DFT results

compound, space group, system, theory, calculated minimum direct band gap [eV], experiment
GaInBN3, P3m1, -, HSE06, 1.810, -
ordered Cd0.5Hg0.5S, P3m1, -, PBE0@PBE, 1.863, -
MgCdPI, P3m1, -, PBE+D3(BJ), 0.457, -
K2TaNbO6, R3m, -, PBEsol, 2.210, -
Ga2Al2PAs3, P-4m2, ε_biax = +1% in the (001) plane, PBEsol, 1.060, -
cubic BaTiO3, Pm-3m, under uniaxial strain of +1.5% in the [110] direction, PBEsol, 1.805, "unstrained BaTiO3 (Pm-3m): band gap 3.41 eV (thermal gap from high-temperature equilibrium conductivity (above 600 C), conductivity minimum vs PO2)"
Hf3ZrO8, P-4m2, "+3% biaxial strain in the (110) plane, other dimensions held", PBE, 4.244, -
Cs2RbInF6, Fm-3m, -1.5% uniaxial strain along [111], r²SCANh, 7.648, -
NaPO3, R3m, lattice parameters set to AgPO3 values, GW (G0W0@PBEsol), 6.099, -
MgZn3O4, P3m1, -, HSE06@PBE, 2.878, "Mg0.25Zn0.75O (alloy, wurtzite, P63mc): band gap 3.8 eV (film, 300 K, optical absorption)"
rock-salt AgBr, Fm-3m, -, HSE06@PBE, 3.512, "AgBr (phase not stated): smallest direct gap 4.44 eV (4.2 K, exciton peak plus binding energy, optical absorption)"
ZrPtS4, P2/m, "[010], [001] shear strain component = +4.5%", GW (G0W0@LDA), 1.377, -